First-principles data

HfO9Pb3Ti2 in Cmmm, at 8 GPa; r2SCAN+rVV10; hole mass (harmonic mean over directions): 0.456 m_e
MnNiPt in P3m1; DFT (PBEsol) (remark: not the ground state); volume: 13.1 Å³ per atom
Na2ThF6 in P-62m; SevenNet-0 (machine-learned potential); shear modulus (Hill average): 20.61 GPa; Young's modulus (Hill average): 54.37 GPa; elastic constant C11: 66.96 GPa; elastic constant C12: 41.27 GPa; elastic constant C13: 28.01 GPa; elastic constant C33: 132.1 GPa
monoclinic nickel tungsten oxide, +2.4% uniaxial strain along [100]; DFT (PBE); mean electron mass: 0.95 electron masses
SnGeSeTe in Pmn21, +1.5% uniaxial strain along [100]; rev-vdW-DF2; lattice constant a: 4.216 Å; lattice constant b: 11.43 Å; lattice constant c: 4.661 Å; density: 5.884 g/cm³; mean distance to the nearest neighbour: 2.776 Å; shortest distance from Sn to its first shell of neighbours: 2.976 Å
WMo3S8 in P-6m2; GFN1-xTB (tight binding) (remark: doubtful: it relaxed to a cell whose proportions differ from the given one's by over 8%); mean electron mass: 0.90 electron masses
V2C (vanadium hemicarbide) in Fd-3m, on the lattice of Ti2C; PET-OMat-S (machine-learned potential); elastic constant C11: 49.15 GPa; elastic constant C12: 53.37 GPa; elastic constant C44: 61.25 GPa
ordered W0.125Mo0.875N in P-6m2, +0.8% biaxial strain in the (0001) plane; PET-OMat-S (machine-learned potential); energy relative to the unstrained cell: 2.791 meV/atom; mean in-plane stress, positive in tension: 5.457 GPa
SnTe2 (tin ditelluride) in Fd-3m, -1.5% biaxial strain in the (001) plane; AM05; calculated band gap: 0.00 eV
ordered Ge0.5Sn0.5N in R-3m, at 7.5 GPa; MACE-MPA-0 (machine-learned potential); volume: 12.9 Å³ per atom
CuO2Sn in P4mm, at 4 GPa; PBE+D3(BJ); density of states within about 0.2 eV of the Fermi level: 0.512 states/eV per atom; mean Fermi velocity: 3.204 10⁵ m/s
zinc-blende InSb in F-43m; revTPSS; volume: 35.1 Å³ per atom [lab value: volume 33.85 Å³/atom (diffraction)]
AgCuS (copper silver sulfide) in P4/nmm, at 8 GPa; DFT (PBEsol); volume: 14.4 Å³ per atom [lab value: AgCuS (Pmc21) at ambient pressure: volume 17.58 Å³/atom (13 K, diffraction)]
Br4InNa in P3m1, -1.5% uniaxial strain along [11-20]; PBE+D3(BJ) (remark: without LO-TO splitting); top optical phonon: 182 cm⁻¹
In4TeSeS2 in Pm; DFT (PBEsol); calculated smallest direct gap: 1.082 eV
AlN3Zr4 in P63/mmc, at 5 GPa; DFT (PBEsol); lattice constant a: 3.192 Å; lattice constant c: 24.65 Å; density: 6.626 g/cm³; mean distance to the nearest neighbour: 2.328 Å; shortest distance from Zr to its first shell of neighbours: 2.232 Å; longest distance from Zr to its first shell of neighbours: 2.282 Å